At the PBEsol level, Zn$_3$SeTe$_2$ (Immm) shows a crystal density of 6.902 g/cc, an average nearest-neighbor distance of 2.700 Å, a unit-cell parameter a of 3.872 Å, a b-axis length of 5.550 Å, a unit-cell parameter c of 11.87 Å and a mean bond length between the Zn site and its 6 nearest neighbours of 2.774 Å. Experimentally, LaAlO3 (rhombohedral perovskite, R-3c) has a density of 6.51 g/cm³. According to PBE, lanthanum aluminium oxide (P3m1) has a crystal density of 5.145 g/cc, an average nearest-neighbor distance of 2.039 Å, a unit-cell parameter a of 3.538 Å, a unit-cell parameter c of 6.366 Å and a mean bond length between the Al site and its 4 nearest neighbours of 1.980 Å. In the lab, unstrained PbSnO3 (phase not stated) shows a density of 8.1 g/cm³. At the PBEsol level, cubic perovskite lead metastannate (+1% uniaxial strain along [001]) shows a crystal density of 9.128 g/cc, an average nearest-neighbor distance of 2.206 Å, a shortest Sn–neighbor distance in the first coordination shell of 2.033 Å, a first-shell Sn bond distance (max.) of 2.058 Å and an average transverse strain of -0.245 %. At the PBEsol level, Li$_3$Ag (I4/mmm) shows a crystal density of 3.316 g/cc, an average nearest-neighbor distance of 2.801 Å, a unit-cell parameter a of 4.121 Å, a unit-cell parameter c of 7.591 Å and a shortest Ag–X distance (X any atom) of 2.801 Å. According to PBEsol, Co4GeSn (P-6m2) has a crystal density of 9.638 g/cc, an average nearest-neighbor distance of 2.392 Å, a unit-cell parameter a of 4.102 Å, a unit-cell parameter c of 5.048 Å and an average distance from the Co site to its first coordination shell of 2.621 Å. According to PBEsol, In$_2$AlP$_3$ (P$\bar{3}$m1) has a crystal density of 5.131 g/cc, an average nearest-neighbor distance of 2.626 Å, a unit-cell parameter a of 3.764 Å, a unit-cell parameter c of 9.218 Å and a mean bond length between the P site and its 6 nearest neighbours of 2.664 Å. At the PBE level, Si$_3$Sb$_4$ (I$\bar{4}$3d) shows a crystal density of 4.949 g/cc, an average nearest-neighbor distance of 2.651 Å, a unit-cell parameter a of 9.153 Å and a mean bond length between the Sb site and its 3 nearest neighbours of 2.651 Å. At the PBEsol level, ordered In$_{0.5}$Al$_{0.5}$N (P3m1) shows a crystal density of 5.457 g/cc, an average nearest-neighbor distance of 1.955 Å, a unit-cell parameter a of 3.307 Å, a unit-cell parameter c of 5.455 Å and a mean bond length between the In site and its 4 nearest neighbours of 2.117 Å. Measurements on GaS (R3m) find a = 3.601, c = 23.38 Å (3-layer polytype, powder, X-ray diffraction). Measurements on GaS (hexagonal, P63/mmc) find a density of 3.8 g/cm³ (298 K). At the PBE+D3(BJ) level, gallium monosulfide (R3m) shows a crystal density of 3.894 g/cc, an average nearest-neighbor distance of 2.356 Å, a unit-cell parameter a of 3.608 Å, a unit-cell parameter c of 23.09 Å and a mean bond length between the S site and its 3 nearest neighbours of 2.356 Å. According to PBEsol, ordered Sc$_{0.25}$Al$_{0.75}$N (P3m1) has a crystal density of 3.325 g/cc, an average nearest-neighbor distance of 1.916 Å, a unit-cell parameter a of 3.199 Å, a unit-cell parameter c of 20.50 Å and a mean bond length between the Sc site and its 4 nearest neighbours of 2.036 Å. At the PBE level, ordered MgS$_{0.5}$Se$_{0.5}$ (R$\bar{3}$m) shows a crystal density of 3.434 g/cc, an average nearest-neighbor distance of 2.665 Å, a unit-cell parameter a of 3.793 Å, a unit-cell parameter c of 18.59 Å and a mean bond length between the Mg site and its 6 nearest neighbours of 2.683 Å. At the PBEsol level, GeZrO$_3$ (Amm2) shows a crystal density of 5.030 g/cc, an average nearest-neighbor distance of 1.944 Å, a unit-cell parameter a of 3.983 Å, a b-axis length of 5.788 Å, a unit-cell parameter c of 6.066 Å and a mean bond length between the Ge site and its 5 nearest neighbours of 2.337 Å. According to PBEsol, Pb$_2$Hg$_3$S$_5$ (I$\bar{4}$m2) has a crystal density of 6.794 g/cc, an average nearest-neighbor distance of 2.633 Å, a unit-cell parameter a of 4.273 Å, a unit-cell parameter c of 31.50 Å and a mean bond length between the S site and its 4 nearest neighbours of 2.659 Å. At the PBEsol level, HfSi$_2$C$_3$ (P6$_3$mc) shows a crystal density of 6.225 g/cc, an average nearest-neighbor distance of 1.933 Å, a unit-cell parameter a of 3.208 Å, a unit-cell parameter c of 16.20 Å and a mean bond length between the Hf site and its 4 nearest neighbours of 2.109 Å. According to PBE, ZrTaMn (Imma) has a crystal density of 10.43 g/cc, an average nearest-neighbor distance of 2.719 Å, a unit-cell parameter a of 5.240 Å, a b-axis length of 5.560 Å, a unit-cell parameter c of 7.148 Å and a mean bond length between the Ta site and its 12 nearest neighbours of 2.874 Å. At the PBE level, Cu6PdSn (P4/mmm) shows a crystal density of 9.127 g/cc, an average nearest-neighbor distance of 2.643 Å, a unit-cell parameter a of 3.882 Å, a unit-cell parameter c of 7.322 Å and a mean bond length between the Pd site and its 12 nearest neighbours of 2.660 Å. According to LDA, ordered Ga$_{0.5}$Al$_{0.5}$Sb (P$\bar{4}$m2) has a crystal density of 4.986 g/cc, an average nearest-neighbor distance of 2.636 Å, a unit-cell parameter a of 4.314 Å, a unit-cell parameter c of 6.088 Å and a mean bond length between the Sb site and its 4 nearest neighbours of 2.640 Å. At the PBEsol level, ZnSnS$_2$ (R$\bar{3}$m) shows a crystal density of 5.258 g/cc, an average nearest-neighbor distance of 2.634 Å, a unit-cell parameter a of 3.799 Å, a unit-cell parameter c of 18.81 Å and a mean bond length between the Sn site and its 6 nearest neighbours of 2.840 Å. When LiTaO3 (trigonal, R3c) is measured, the density is 7.45 g/cm³ (single crystal, 298 K). According to PBEsol, lithium metatantalate (Cmcm) has a crystal density of 5.648 g/cc, an average nearest-neighbor distance of 1.895 Å, a unit-cell parameter a of 6.577 Å, a b-axis length of 7.509 Å, a unit-cell parameter c of 5.617 Å and a shortest Ta–X distance (X any atom) of 1.783 Å. At the PBEsol level, Co$_3$Au$_3$InSn (Pmm2) shows a crystal density of 12.34 g/cc, an average nearest-neighbor distance of 2.525 Å, a unit-cell parameter a of 2.929 Å, a b-axis length of 7.510 Å, a unit-cell parameter c of 6.128 Å and an average distance from the Co site to its first coordination shell of 2.614 Å. Experimentally, YCu5 (P6/mmm) has a = 4.984, c = 4.117 Å (diffraction). At the PBEsol level, CaCu5-type YCu$_5$ shows a crystal density of 7.855 g/cc, an average nearest-neighbor distance of 2.536 Å, a unit-cell parameter a of 4.967 Å, a unit-cell parameter c of 4.023 Å and an average distance from the Cu site to its first coordination shell of 2.475 Å. Experiment gives BP (cubic, F-43m) a density of 2.9 g/cm³ (298 K). At the rev-vdW-DF2 level, wurtzite boron monophosphide (P6$_3$mc) shows a crystal density of 2.960 g/cc, an average nearest-neighbor distance of 1.962 Å, a unit-cell parameter a of 3.195 Å, a unit-cell parameter c of 5.303 Å and a shortest B–X distance (X any atom) of 1.962 Å. According to PBE, La2ScTaO7 (Cmmm) has a crystal density of 6.389 g/cc, an average nearest-neighbor distance of 2.151 Å, a unit-cell parameter a of 7.505 Å, a b-axis length of 10.98 Å, a unit-cell parameter c of 3.885 Å and a mean bond length between the Sc site and its 8 nearest neighbours of 2.482 Å. According to PBE, anti-Ruddlesden-Popper Sr$_4$Sb$_2$O has a crystal density of 4.646 g/cc, an average nearest-neighbor distance of 2.872 Å, a unit-cell parameter a of 5.007 Å, a unit-cell parameter c of 17.39 Å and an average distance from the Sr site to its first coordination shell of 2.647 Å. In experiments on unstrained Cu (fcc, Fm-3m), the density is 8.92 g/cm³ (298 K). According to PBE, copper (Fm$\bar{3}$m) (+1.5% biaxial strain in the (110) plane) has a crystal density of 8.653 g/cc, an average nearest-neighbor distance of 2.538 Å and a first-shell Cu bond distance (max.) of 2.607 Å. According to PBEsol, AlNO$_4$ (P3$_2$21) has a crystal density of 2.959 g/cc, an average nearest-neighbor distance of 1.439 Å, a unit-cell parameter a of 4.413 Å, a unit-cell parameter c of 10.48 Å and a shortest Al–X distance (X any atom) of 1.788 Å. At the PBEsol level, LuCuBiI (P3m1) shows a crystal density of 8.183 g/cc, an average nearest-neighbor distance of 2.682 Å, a unit-cell parameter a of 4.391 Å, a unit-cell parameter c of 6.982 Å and an average distance from the Bi site to its first coordination shell of 2.557 Å. Experiment gives Fe2P (P-62m) a density of 6.9 g/cm³ (X-ray) and a = 5.864, c = 3.46 Å (C22 type, X-ray diffraction). According to PBEsol, hexagonal diiron phosphide has a crystal density of 7.377 g/cc, an average nearest-neighbor distance of 2.229 Å, a unit-cell parameter a of 5.716 Å, a unit-cell parameter c of 3.405 Å and an average distance from the Fe site to its first coordination shell of 2.462 Å. At the PBE level, InGaNSb (P3m1) shows a crystal density of 6.311 g/cc, an average nearest-neighbor distance of 2.357 Å, a unit-cell parameter a of 3.452 Å, a unit-cell parameter c of 16.33 Å and a mean bond length between the N site and its 4 nearest neighbours of 2.081 Å. At the PBE level, Co2NiGe6 (P-3m1) shows a crystal density of 7.345 g/cc, an average nearest-neighbor distance of 2.445 Å, a unit-cell parameter a of 4.015 Å, a unit-cell parameter c of 9.917 Å and an average distance from the Ge site to its first coordination shell of 2.591 Å. At the PBEsol level, Sr$_2$SbNbO$_6$ (Pmm2) shows a crystal density of 5.066 g/cc, an average nearest-neighbor distance of 2.063 Å, a unit-cell parameter a of 4.006 Å, a b-axis length of 7.948 Å, a unit-cell parameter c of 5.002 Å and a mean bond length between the Sb site and its 5 nearest neighbours of 2.197 Å. When Sr2MgWO6 (I4/m) is measured, a = 5.585, c = 7.946 Å (powder X-ray diffraction). According to PBEsol, Sr2MgWO6 (I4/m) has a crystal density of 6.477 g/cc, an average nearest-neighbor distance of 2.067 Å, a unit-cell parameter a of 5.554 Å, a unit-cell parameter c of 7.969 Å and a shortest W–X distance (X any atom) of 1.919 Å.